Simulation summary

* AlB2-type thorium disilicide: r2SCAN meta-GGA bulk modulus 114 GPa
* tetragonal Cu₃Ga₃SiSe₈ (P4̄): HSE06 hybrid DFT calculated band gap 1.98 eV
* tetragonal NbSe₄ (P4/mcc), (210) facet: r2SCAN meta-GGA work function 4.64 eV
* rhombohedral sodium metaniobate (R3c): r2SCAN meta-GGA formation energy -2.74 eV/atom [measured: NaNbO3 (orthorhombic, Pbcm): formation enthalpy -1287 kJ/mol (298 K)]
* Ti3GeC2 (P63/mmc), no spin: r2SCAN meta-GGA bulk modulus 188 GPa [measured: Ti3GeC2 (P63/mmc): bulk modulus 179 GPa (anvil cell compression)]
* tetragonal Ni₅InAs (P4/mmm): r2SCAN meta-GGA density 8.96 g/cm³, energy above competing phases 2 meV/atom, cohesive energy 4.25 eV/atom, states at Fermi level 0.18 per eV per atom
* tetragonal ordered MgTe₀.₇₅Se₀.₂₅ (P4̄m2): AFQMC on cohesion (with the RPA's size correction) share of the cohesive energy that comes from correlation 31 %
* ZrTaSe4 (P2/m): r2SCAN+rVV10 formation energy -1.22 eV/atom
* hexagonal Ti₃GeN₂ (P6₃/mmc): DFT (PBEsol) density 5.94 g/cm³, energy above competing phases 7 meV/atom, states at Fermi level 0.43 per eV per atom
* tetragonal Ag₂CdGeTe₄ (I4̄): a photovoltaic cell's simulation (drift-diffusion, with HSE06's gap and AMSET on r2SCAN's bands) cell efficiency in sunlight 3.25 %, fill factor in sunlight 47 %, short-circuit current per watt in sunlight 455 mA/W, open-circuit voltage in sunlight 0.15 V
* orthorhombic MnNi₅ (Cmmm): r2SCAN meta-GGA magnetic moment 1.17 μB/atom
* Ti3AlC2 (P63/mmc), temperature: 300, doping: 20: scattering in proportion to the density of states in r2SCAN Seebeck coefficient with 10²⁰ electrons per cm³ at 300 K, with scattering in proportion to the density of states 7 μV/K, Seebeck coefficient with 10²⁰ holes per cm³ at 300 K, with scattering in proportion to the density of states 9 μV/K
* orthorhombic CaZnF₄ (Cmc2₁): AFQMC on cohesion (with the RPA's size correction) cohesive energy by AFQMC 4.437 eV per atom, share of the cohesive energy that comes from correlation 24 %
* CoNiAs4 (P2/m): r2SCAN meta-GGA formation energy -0.28 eV/atom
* monoclinic NaAsS₂ (P2₁/c): HSE06 hybrid DFT calculated least direct gap 2.14 eV, calculated band gap with spin-orbit coupling 2.06 eV [measured: band gap 2.23 eV]
* NaBS2 (R-3c): the RPA on formation and cohesion (on r2SCAN's orbitals) cohesive energy by the RPA 3.96 eV per atom, formation energy by the RPA -0.95 eV per atom
* tetragonal Sr₂CuO₄ (I4/mmm): r2SCAN meta-GGA volume 13.0 Å³/atom
* hexagonal SmFe₂H₆ (P6/mmm): r2SCAN meta-GGA volume 8.1 Å³/atom
* orthorhombic Sc₃Rh₂Si₃ (Cmcm): r2SCAN meta-GGA density 5.29 g/cm³, energy above competing phases 17 meV/atom, cohesive energy 5.70 eV/atom, states at Fermi level 0.45 per eV per atom
* monoclinic FePSe (P2₁/c): r2SCAN meta-GGA magnetic moment 0.00 μB/atom
* spinel manganous ferrite (Fd3̄m): spin-polarised G0W0@HSE06 margin from the conduction edge up to the lowest empty d level by G0W0 from HSE06 0.00 eV
* orthorhombic La₂TiN₃ (Cmcm): r2SCAN meta-GGA calculated band gap 0.00 eV
* monoclinic SrLaNiRuO₆ (Pc): r2SCAN+rVV10 bulk modulus 169 GPa
* tetragonal AgBSe₂ (I4̄2d): G0W0@r2SCAN calculated excess of the least direct gap over the band gap by G0W0, before the exciton 0.00 eV